Calculations on intermetallic CoRu2Al3 (space group P-3m1, no. 164) with r²SCAN yield a volume of 13 Å³/atom.
Calculations on intermetallic MnAu4 (space group I4/m, no. 87) with PBEsol yield a volume of 16 Å³/atom.
Calculations on TiSiO4 (space group I4_1md, no. 109) with PBEsol yield a volume of 9 Å³/atom.
With PBE, we obtain for In3Al3P3Sb2As (space group Pmm2, no. 25) a volume of 27 Å³/atom.
In the lab, VCoSi (Pnma) shows a volume of 12.23 Å³/atom (293 K, diffraction). With PBEsol, we obtain for the vanadium cobalt silicide VCoSi (space group Pnma, no. 62) a volume of 12 Å³/atom.
Calculations on intermetallic Mo2Co (space group I4/mcm, no. 140) with EAM (force field) yield a volume of 14 Å³/atom.
Calculations on the gold yttrium sulfide AuYS2 (space group P3m1, no. 156) with PBE yield a volume of 25 Å³/atom.
Calculations on the indium aluminum oxide In3AlO6 (space group Cm, no. 8) with PBE yield a volume of 13 Å³/atom.
Calculations on Si2GeSn (space group Cm, no. 8) with PET-OMat-S (machine-learned potential) yield a volume of 20 Å³/atom.
In experiments on GeO2 (P42/mnm), the volume is 9.26 Å³/atom (diffraction). With MACE-MPA-0+D3(BJ) (machine-learned potential), we obtain for alpha-cristobalite GeO2 a volume of 15 Å³/atom.
With GFN1-xTB (tight binding), we obtain for Si3Ge2C (space group Pm) a volume of 19 Å³/atom.
With PBEsol, we obtain for LaRh2B2C (space group I4/mmm) a volume of 13 Å³/atom.
Calculations on the indium gallium phosphide In3GaP4 (space group P-43m, no. 215) with AM05 yield a volume of 24 Å³/atom.
With PET-OMat-S+D3(BJ) (machine-learned potential), we obtain for ZrSnS4 (space group P2/m) a volume of 22 Å³/atom.
Calculations on intermetallic Pt3Rh (space group Pm-3m, no. 221) with r²SCAN yield a volume of 15 Å³/atom.
Calculations on the indium gallium arsenide In3GaAs4 (space group P-43m, no. 215) with PBE yield a volume of 28 Å³/atom.